Pt1 Rh1 Ti2 in No. 123 was studied in PBEsol, where its softest optical mode frequency at q = 0 (negative if unstable) equals 112.0 cm⁻¹.

Mo in No. 229 (under 5 GPa pressure) was studied in r²SCAN, where its average DOS within approximately ±0.2 eV of the Fermi level equals 0.560 states/eV per atom and its ⟨vF⟩ equals 8.390 10⁵ m/s.

Within PBEsol, MgHgS2 in P-4m2 is found to have an average volume per atom of 23.9 Å^3/atom.

Within r²SCAN, AuCu3-type ScIn3 in Pm-3m (on the lattice of YIn3) is found to have an average DOS within approximately ±0.2 eV of the Fermi level of 0.468 states/eV per atom and a ⟨vF⟩ of 6.390 10⁵ m/s.

HfSiC2 in R3m (-1.2% biaxial strain in the (0001) plane) was studied in HSE06, where its calculated energy band gap equals 2.02 eV.

Within mBJ, RbInSe2 in R-3m is found to have a hole effective mass (harmonic mean over directions) of 0.700 m_0.

Within PET-OMAD-S (machine-learned potential), Ru3Pt in P-6m2 is found to have a softest optical mode frequency at q = 0 (negative if unstable) of 88.13 cm⁻¹.

C1 Ca1 N2 in No. 166 (biaxial ε∥ = +1.5%, (0001) plane) was studied in PET-MAD-S 1.6 (machine-learned potential) (remark: without LO-TO splitting), where its highest-frequency Γ mode without LO–TO splitting equals 1989 cm⁻¹. Experiment gives unstrained C1 Ca1 N2 (R-3m) a highest zone-centre phonon of 2031 cm⁻¹ (powder, IR absorption).

CaAl2Si2-type BaCd₂As₂ in No. 164 was studied in PET-OMAD-S (machine-learned potential), where its average volume per atom equals 26.8 Å^3/atom.

Within HSE03, CuAu-I ordered In₀.₅Ga₀.₅As is found to have a calculated minimum direct energy gap of 0.541 eV. As measured, In0.5Ga0.5As (alloy, F-43m) has a band gap of 0.72 eV (polycrystal, 300 K, direct, n = 5e16 to 2.5e18 cm-3, photoconductivity).

Within PBEsol, antifluorite Li2Se in Fm-3m (+1.6% uniaxial strain along [001], other dimensions held) is found to have a me* of 0.37 m_0.

2H-Ag (biaxial ε∥ = -0.5%, (0001) plane) was studied in PBE, where its average volume per atom equals 17.8 Å^3/atom. Experimentally, unstrained Ag (P63/mmc) has a volume of 17.81 Å³/atom (diffraction).

Mg1 S3 Zn2 in No. 119 was studied in HSE06@PBE, where its calculated energy band gap equals 3.65 eV.

N3 Ti2 Zr1 in No. 139 was studied in optB88-vdW, where its E_f equals -1.91 eV/atom.

Pb1 S2 Y1 in No. 123 was studied in PBEsol, where its average volume per atom equals 23.1 Å^3/atom.

Al1 Ba1 Ge1 H1 in No. 156 (under 2 GPa pressure) was studied in PBE+D3(BJ), where its average volume per atom equals 20.1 Å^3/atom. Measurements on Al1 Ba1 Ge1 H1 (P3m1) at ambient pressure find a volume of 21.32 Å³/atom (300 K, diffraction).